Simulation summary

formula, space group, case, method, remark, result, experiment
K3Fe2Co10As36, "P-1, #2", -, r²SCAN, the magnetic order is undecided, net magnetization 0.01 μ_B/atom, -
Mg3WN4, P-43m, -, r2SCAN+rVV10, -, mass density 5.08 g/cc; cohesive energy 5.18 eV per atom, -
Ca2Ni5O12, "P-1, #2", -, r2SCAN+U+rVV10, -, atomic volume 11.1 A^3/atom, -
HfSiO4, I41/amd, -, r²SCAN, -, εs 11.6, "static permittivity 9.71 (powder, LCR meter at 1 MHz)"
Zr3Ru3SiP2, "P-62m, #189", -, r²SCAN, -, enthalpy of formation -1.19 eV per atom, -
MgZn2Te3, "Cc, #9", (101)-oriented surface, r²SCAN, -, specific surface energy 0.33 J m-2, -
Ca5Ir3O12, "P-62m, #189", -, r²SCAN, -, enthalpy of formation -2.16 eV per atom, -
CrZr31O15N33, P1, -, r²SCAN, the magnetic order is undecided, max. atomic moment 0.92 Bohr magnetons, -